DFT results

YPd2Si2 [I4/mmm], (100) surface, 10.2 Å film
functional: GGA-PBEsol
specific surface energy: 1.76 J m-2

Zr2Sn, (100) surface slab, around 8 Å in thickness
functional: HSE
electron work function: 3.80 eV

rhombohedral CsIO3 [R3m], point defect Si_I, -1.6% equibiaxial strain parallel to (0001), Si doping level 25%
functional: PBEsol+D3
theoretical maximum bandgap in the neighbourhood of the Fermi energy: 3.273 eV
theoretical energy gap between occupied and unoccupied states: 0.000 eV
measured: undoped CsIO3 (R3m): band gap 4.2 eV (powder)

hexagonal Mo4GaGeC2 [P-6m2]
functional: DFT-LDA
remark: doubtful: it includes the strain energy of another functional's geometry
formation energy: -0.13 eV/atom

trigonal La3Se2S [P-3m1], point defect O_S, 1 of 4 replaced
functional: r²SCAN
substitution energy: -0.39 eV

Pb3Sn2SeTe4 [I4/mmm], (001) surface, 15.8 Å film
functional: r²SCAN
specific surface energy: 0.23 J m-2

cubic IrPt7 [Fm-3m], point defect H_i^0, calculated in a cell of 32 atoms
functional: rMS-RPBEl
mean density of states in a window of roughly ±0.4 eV centred on EF: 1.413 states/eV per atom

tetragonal Ag4Zn3 [I4/mmm], point defect Ag_Zn^0 (next to 4 Ag and 8 Zn), calculated in a cell of 35 atoms
functional: HSE
remark: doubtful
mean density of states in a window of roughly ±0.4 eV centred on EF: 0.243 states/eV per atom